Calculated properties

compound, symmetry, case, measured, theory, result
TiAl3-type TaPd₃, -, pressurized to 10 GPa, TaPd3 (I4/mmm) at ambient pressure: volume 15.01 Å³/atom (diffraction), PET-OMAD-S (machine-learned potential), average volume per atom 14 A^3/atom
TiTaCu₅Pt, "Pmm2, No. 25", -, -, PET-OMat-S (machine-learned potential), bulk modulus B_0 154 GPa
Ti₃NbSi₂, "Fmm2, No. 42", -, -, PET-OMat-S (machine-learned potential), average volume per atom 16 A^3/atom
C₆H₄S₄, "P-1, No. 2", pressurized to 0.5 GPa, -, LDA, hole eff. mass (directional harmonic avg.) 2.351 m_0
Sc₄SeTe₂, "R-3m, No. 166", -, -, PBEsol, average volume per atom 24 A^3/atom
MgZn₆Te₇, "R3m, No. 160", "biaxially strained by +2.25% in the (11-20) plane, cell otherwise fixed", -, PBEsol, electron effective mass 0.08 m_0
In₆WO₁₂, "R-3, No. 148", (11-20) in-plane biaxial strain of +1.5%, -, HSE06, "theoretical minimum direct band gap 3.657 eV; strain energy 4.210 meV per atom; average in-plane normal stress (+ tensile, − compressive) 3.854 GPa"
C₂H₆N₄Se₂, "P2₁/c, No. 14", pressurized to 3 GPa, -, r2SCAN+D3(BJ)-ATM, average volume per atom 10 A^3/atom
CdSc₂O₄, "P-42m, No. 111", -, -, HSE06, average volume per atom 17 A^3/atom
elpasolite Cs₂NaYBr₆, -, -, volume 36.12 Å³/atom (diffraction), rSCAN, average volume per atom 36 A^3/atom
NpGa₆, "P4/mmm, No. 123", -, -, LDA, average volume per atom 27 A^3/atom
double perovskite La₂NiPtO₆, -, magnetic moments reversed on every other (001) plane, -, BEEF-vdW, theoretical band gap 0.8 eV